compound & space group & system & method & remark & result & measured \\
\hline
Y2InGaS6 & P-6m2 & at 6 GPa & revTPSS & - & mean atomic volume 22.2 Å^3/atom & - \\
β-quartz GeO$_2$ & - & pressurized to 9 GPa & LDA & - & length of lattice vector a 4.947 angstrom; c 6.165 angstrom; calculated density 3.989 g/cm^3; mean NN distance 1.722 angstrom; shortest O–neighbor distance in the first coordination shell 1.722 angstrom; maximum first-shell O–neighbour separation r$_{max}$ 1.722 angstrom & GeO2 (tetragonal, P42/mnm) at ambient pressure: density 6.28 g/cm³ (single crystal) \\
Co3NiSiPb & P3m1 & - & PBE & - & magnetization M 0.39 μ_B/atom & - \\
spinel Hf$_3$N$_4$ & - & - & PBEsol & - & mean atomic volume 12.9 Å^3/atom & Hf3N4 (I-43d): volume 10.75 Å³/atom (diffraction) \\
sinoite (Si$_2$N$_2$O) & - & under uniaxial strain of +1.2% in the [100] direction & PBEsol & - & calculated energy band gap 5.12 eV & - \\
rhombohedral In$_3$GaO$_6$ & R3, no. 146 & - & optB86b-vdW & - & calculated energy band gap 1.19 eV & - \\
cubic CaMg$_7$Si$_4$ & P-43m, no. 215 & - & PBE & without LO-TO splitting & ω$_{max}$(Γ) 315 1/cm & - \\
monoclinic Nb$_3$WO$_8$ & C2/m, no. 12 & - & PET-OMat-S (machine-learned potential) & - & bulk modulus B 218 GPa & - \\
tetragonal Pb$_2$TiZrO$_6$ & P4/mmm, no. 123 & - & PBE & - & mean atomic volume 13.6 Å^3/atom & - \\
rhombohedral Bi$_3$Sb$_5$ & R3m, no. 160 & -0.75% equibiaxial strain in (0001) & PBEsol & - & length of lattice vector a 8.751 angstrom; c 11.44 angstrom; calculated density 8.117 g/cm^3; mean NN distance 2.953 angstrom; shortest Sb–neighbor distance in the first coordination shell 2.919 angstrom; maximum first-shell Sb–neighbour separation r$_{max}$ 3.431 angstrom & - \\
tetragonal LaOF & - & - & PBEsol & - & hole eff. mass (directional harmonic avg.) 2.410 m0 & - \\
orthorhombic Ga$_2$InP$_2$As & Imm2, no. 44 & - & GFN1-xTB (tight binding) & - & G$_H$ 32.79 GPa; VRH Young's modulus 84.74 GPa & - \\
trigonal PbGe$_7$ & P3m1, no. 156 & under uniaxial strain of +2.4% in the [1-100] direction & GFN1-xTB (tight binding) & - & calculated energy band gap 0.00 eV & - \\
Sb2O2BrI & P4mm & - & PBE+D3(BJ) & - & mean atomic volume 21.3 Å^3/atom & - \\
FeNi2 & Cmmm & - & AM05 & - & electronic DOS in a window of about ±0.2 eV centered on the Fermi energy 0.812 states/eV per atom; spin polarisation of the electronic states near the Fermi level -62.55 %; max. atomic spin moment m$_s$ 2.616 μB & - \\
orthorhombic SmCr$_4$Si & Cmmm, no. 65 & - & PBE & - & mean atomic volume 15.3 Å^3/atom & - \\
oldhamite (CaS) & - & - & PBE0 & - & calculated energy band gap 4.16 eV & band gap 4.52 eV (cubic, single crystal, indirect, optical absorption) \\
rhombohedral CuAlSSe & R3m, no. 160 & -1.5% equibiaxial strain in (11-20) & PET-MAD-S 1.6 (machine-learned potential) & without LO-TO splitting & ω$_{max}$(Γ) 531 1/cm & - \\
CuAl2 & Fm-3m & on the lattice of PtAl2 & rSCAN & - & electronic DOS in a window of about ±0.2 eV centered on the Fermi energy 0.281 states/eV per atom; Fermi-surface average of v$_F$ 11.69 10⁵ m/s & - \\
cubic RbKCa$_2$F$_6$ & Fm-3m, no. 225 & under uniaxial strain of +1% in the [001] direction & r2SCAN & - & strain energy E$_s$ 0.439 meV atom⁻¹; uniaxial stress (tension positive) 1.140 GPa & - \\
tetragonal ThCu$_2$Ge$_2$ & P4/nmm, no. 129 & - & PBEsol & - & bulk modulus B 129 GPa & - \\
InGaAl2N4 & No. 6 & - & PBEsol & - & shortest N–neighbor distance in the first coordination shell 1.864 angstrom; maximum first-shell N–neighbour separation r$_{max}$ 2.155 angstrom & - \\
bcc V & - & - & PBEsol & doubtful & G$_H$ 39.52 GPa; VRH Young's modulus 111.2 GPa; polycrystalline Poisson's ratio ν (Hill average) 0.407; longitudinal sound velocity v$_l$ (polycrystalline) 6.210 km/s; speed of sound (shear waves, polycrystal) 2.459 km/s; Debye temperature (elastic) 353.3 K & shear modulus 46.6 GPa (bcc), Young's modulus 125 GPa, Poisson's ratio 0.37 (bcc, 298 K), longitudinal speed of sound 6000 m/s (bcc), transverse speed of sound 2.78 km/s (polycrystal, 295 K, ultrasonic interferometry), Debye temperature 383 K (A2) \\
tetragonal RhCuAl$_2$ & P4/mmm, no. 123 & - & PBE & - & electronic DOS in a window of about ±0.2 eV centered on the Fermi energy 0.311 states/eV per atom; Fermi-surface average of v$_F$ 6.952 10⁵ m/s & - \\